Calculated properties

crystal  space group  case  expt.  theory  volume per atom [Å3/atom]
YRu2Ge2  No. 139  -  volume = 17.56 Å³/atom (diffraction)  r²SCAN  17.7
B1 CaS  -  -  volume = 23.03 Å³/atom (diffraction)  GGA-PBEsol  22.4
BaHgO2  No. 166  -  BaHgO2 (P6322): volume = 20.59 Å³/atom (diffraction)  DFT-LDA  21.9
w-AlN  -  -1.5% uniaxial strain along [1-100]  unstrained AlN (P63mc): volume = 10.43 Å³/atom (diffraction)  GGA-PBEsol  10.4
zinc-blende ZnTe  -  -  volume = 28.22 Å³/atom (diffraction)  DFT-LDA  26.7
wurtzite ZnO  P63mc  -2% uniaxial strain along [0001]  unstrained ZnO (P63mc): volume = 11.90 Å³/atom (298 K, diffraction)  LDA+U  11.4
W2Si3  No. 139  -  -  GGA-PBEsol  13.6
Na2AuSn  No. 216  -  -  PET-OMAD-S (machine-learned potential)  20.8
AgAl  No. 164  -  AgAl (R-3m): volume = 17.18 Å³/atom (diffraction)  r²SCAN  16.5
gray tin (Sn)  -  -  volume = 34.19 Å³/atom (diffraction)  DFT-LDA  33.6
Ag3In  No. 164  -  Ag3In (Pm-3m): volume = 17.79 Å³/atom (diffraction)  GGA-PBEsol  18.2
Ti  P6/mmm  -  Ti (P63/mmc): volume = 17.66 Å³/atom (diffraction)  GFN1-xTB (tight binding)  18.2
CaAl2Si2-type BaMg2As2  -  -  -  PW91  27.4
rock-salt HfN  Fm-3m  -  volume = 11.53 Å³/atom (diffraction)  AM05  11.4
zinc-blende ZnS  -  -  volume = 19.84 Å³/atom (diffraction)  GGA-PBEsol  19.3
cubic TiO2  No. 225  -  TiO2 (P42/mnm): volume = 10.41 Å³/atom (diffraction)  Buckingham (force field)  9.3
zinc-blende AlAs  -  +0.75% uniaxial strain along [111]  unstrained AlAs (F-43m): volume = 22.67 Å³/atom (diffraction)  GGA-PBEsol  23.0
InAl2P3  P3m1  -  -  PET-OMat-S (machine-learned potential)  22.6
C15 TaV2  No. 227  -  volume = 15.29 Å³/atom (diffraction)  GGA-PBE  15.1
AlB2-type YB2  P6/mmm  -  volume = 11.98 Å³/atom (diffraction)  GGA-PBEsol  11.8
Ga4SbP3  No. 215  -  -  r2SCAN+D4  21.9
NbPd2  No. 71  -  -  PET-OMAD-S (machine-learned potential)  15.3
SiO2  No. 9  -  volume = 14.65 Å³/atom (diffraction)  GGA-PBE  15.5
rhombohedral Al4C3  R-3m  -1.6% biaxial strain in the (0001) plane  unstrained Al4C3 (R-3m): volume = 11.42 Å³/atom (diffraction)  GGA-PBEsol  11.2